{"compound": "NbS2", "system": "sheet, +1% biaxial strain in its plane", "method": "PBE", "lowest zone-centre optic mode frequency (negative when imaginary) [cm^-1]": 200.5}
{"compound": "lead zirconate", "space_group": "P4mm, tetragonal", "experimental value": "PbZrO3 (Pbam): electronic permittivity = 4.8, refractive index = 2.2 (at 589 nm, greatest principal value)", "method": "PBEsol", "lowest zone-centre optic mode frequency (negative when imaginary) [cm^-1]": -57.73, "average electronic part of the relative permittivity": 6.200, "zero-frequency electronic refractive index (directional average)": 2.490, "double refraction (ne − no)": -0.073}
{"compound": "Sr2MgWO6", "space_group": "I4/m", "system": "-2% biaxial strain in the (001) plane", "method": "PBE", "lowest zone-centre optic mode frequency (negative when imaginary) [cm^-1]": 73.28, "average electronic part of the relative permittivity": 4.359, "zero-frequency electronic refractive index (directional average)": 2.088, "double refraction (ne − no)": 0.021}
{"compound": "TiZrO4", "space_group": "Cmmm, orthorhombic", "system": "using the HfZrO4 cell parameters", "method": "SevenNet-0 (machine-learned potential)", "lowest zone-centre optic mode frequency (negative when imaginary) [cm^-1]": -269.5}
{"compound": "BiSb3S2Te4", "space_group": "R3m", "method": "PET-OMat-S+D3(BJ) (machine-learned potential)", "lowest zone-centre optic mode frequency (negative when imaginary) [cm^-1]": 14.43}
{"compound": "Si2GeSn", "space_group": "P-4m2, tetragonal", "system": "(001) in-plane biaxial strain of -1%", "method": "GFN1-xTB (tight binding)", "lowest zone-centre optic mode frequency (negative when imaginary) [cm^-1]": 31.74}
{"compound": "Si2CGe", "space_group": "I-42d, tetragonal", "system": "(001) in-plane biaxial strain of +2%", "method": "PBEsol", "lowest zone-centre optic mode frequency (negative when imaginary) [cm^-1]": 146.0}
{"compound": "InAlAsSb", "space_group": "P3m1, trigonal", "method": "PBEsol", "lowest zone-centre optic mode frequency (negative when imaginary) [cm^-1]": 34.64}
{"compound": "Cd3HgSTe3", "space_group": "P3m1, trigonal", "method": "PET-OMat-S (machine-learned potential)", "lowest zone-centre optic mode frequency (negative when imaginary) [cm^-1]": 21.36}
{"compound": "LiBiBr6", "space_group": "R-3, rhombohedral", "method": "PET-MAD-S 1.6 (machine-learned potential)", "lowest zone-centre optic mode frequency (negative when imaginary) [cm^-1]": 35.11}
{"compound": "wurtzite beryllium oxide", "system": "uniaxial strain ε = -1.6% along [0001]", "experimental value": "unstrained BeO (wurtzite, P63mc): electronic permittivity = 3", "method": "PBEsol", "lowest zone-centre optic mode frequency (negative when imaginary) [cm^-1]": 328.1, "average electronic part of the relative permittivity": 3.120}
{"compound": "magnesium arsenide", "space_group": "Pn-3m, cubic", "system": "(001) in-plane biaxial strain of +1.6%", "method": "LDA", "lowest zone-centre optic mode frequency (negative when imaginary) [cm^-1]": -57.81}
{"compound": "MgCo2O3", "space_group": "Imm2, orthorhombic", "method": "rigid-ion Morse (force field)", "remark": "not the ground state", "lowest zone-centre optic mode frequency (negative when imaginary) [cm^-1]": 129.5}
{"compound": "Al2S3", "space_group": "R-3c", "method": "SevenNet-l3i5 (machine-learned potential)", "lowest zone-centre optic mode frequency (negative when imaginary) [cm^-1]": 161.8}
{"compound": "graphite (carbon)", "space_group": "P6_3/mmc, hexagonal", "system": "(0001)-plane biaxial strain: +1%, cell clamped out of plane", "method": "rev-vdW-DF2", "lowest zone-centre optic mode frequency (negative when imaginary) [cm^-1]": 45.76}
{"compound": "beryllium selenate", "space_group": "I-4, tetragonal", "experimental value": "BeSeO4 (phase not stated): refractive index = 1.542 (at 589 nm, only one index listed)", "method": "PBEsol", "lowest zone-centre optic mode frequency (negative when imaginary) [cm^-1]": 167.2, "average electronic part of the relative permittivity": 2.826, "zero-frequency electronic refractive index (directional average)": 1.681, "double refraction (ne − no)": 0.030}
{"compound": "InGaNAs", "space_group": "P3m1", "method": "PBE", "lowest zone-centre optic mode frequency (negative when imaginary) [cm^-1]": 67.29}
{"compound": "AlBN2", "space_group": "P-4m2, tetragonal", "method": "PBE", "lowest zone-centre optic mode frequency (negative when imaginary) [cm^-1]": 425.7, "average electronic part of the relative permittivity": 4.825, "zero-frequency electronic refractive index (directional average)": 2.197, "double refraction (ne − no)": 0.004}
{"compound": "fluorite-type barium bromide", "experimental value": "BaBr2 (Pnma): refractive index = 1.75 (at 589 nm, 298 K)", "method": "PBE", "lowest zone-centre optic mode frequency (negative when imaginary) [cm^-1]": 86.08, "average electronic part of the relative permittivity": 3.231, "zero-frequency electronic refractive index (directional average)": 1.798, "double refraction (ne − no)": 0.000}
{"compound": "K2HgAs", "space_group": "P6_3/mmc, hexagonal", "method": "PET-MAD-S 1.6 (machine-learned potential)", "lowest zone-centre optic mode frequency (negative when imaginary) [cm^-1]": 31.02}
{"compound": "Ti6CN5", "space_group": "C2/m, monoclinic", "method": "MACE-MPA-0 (machine-learned potential)", "lowest zone-centre optic mode frequency (negative when imaginary) [cm^-1]": 178.9}
{"compound": "titanium orthosilicate", "space_group": "Cmmm, orthorhombic", "system": "(010) in-plane biaxial strain of +1.5%", "method": "PBE", "lowest zone-centre optic mode frequency (negative when imaginary) [cm^-1]": -139.7}
{"compound": "CaPd2Si2", "space_group": "I4/mmm", "method": "PBEsol", "lowest zone-centre optic mode frequency (negative when imaginary) [cm^-1]": 118.5}
{"compound": "Ba3TaRu2O9", "space_group": "P4/mmm", "method": "SevenNet-l3i5 (machine-learned potential)", "remark": "not the ground state", "lowest zone-centre optic mode frequency (negative when imaginary) [cm^-1]": 62.66}
{"compound": "cubic strontium titanate", "space_group": "Pm-3m, cubic", "experimental value": "electronic permittivity = 5.1 (cubic perovskite, single crystal, ellipsometry)", "method": "PBE", "lowest zone-centre optic mode frequency (negative when imaginary) [cm^-1]": -123.9, "average electronic part of the relative permittivity": 6.198}
{"compound": "MgZnSSe", "space_group": "P3m1", "system": "+1.6% uniaxial strain along [0001]", "method": "PBEsol", "lowest zone-centre optic mode frequency (negative when imaginary) [cm^-1]": 39.90, "average electronic part of the relative permittivity": 5.499, "zero-frequency electronic refractive index (directional average)": 2.345}
{"compound": "wurtzite ZnSe", "space_group": "P63mc", "system": "+3% biaxial strain in the (0001) plane", "method": "PBEsol", "lowest zone-centre optic mode frequency (negative when imaginary) [cm^-1]": 49.70}
{"compound": "InAlPSb", "space_group": "Pmm2", "system": "-1.2% uniaxial strain along [001]", "method": "PBEsol", "lowest zone-centre optic mode frequency (negative when imaginary) [cm^-1]": 61.37}
{"compound": "TaInPCl", "system": "2D slab", "method": "PBE", "lowest zone-centre optic mode frequency (negative when imaginary) [cm^-1]": 21.28}
{"compound": "GeSi3", "space_group": "Pmn2_1, orthorhombic", "method": "r²SCAN", "lowest zone-centre optic mode frequency (negative when imaginary) [cm^-1]": 102.9}
{"compound": "InGa2AlP4", "space_group": "P-4m2, tetragonal", "system": "uniaxial strain ∥ [001]: +4.5%, transverse dimensions constant", "method": "PBEsol", "lowest zone-centre optic mode frequency (negative when imaginary) [cm^-1]": 69.44}
{"compound": "Zn2AsBr", "space_group": "P3m1, trigonal", "method": "MACE-MPA-0 (machine-learned potential)", "lowest zone-centre optic mode frequency (negative when imaginary) [cm^-1]": -35.76}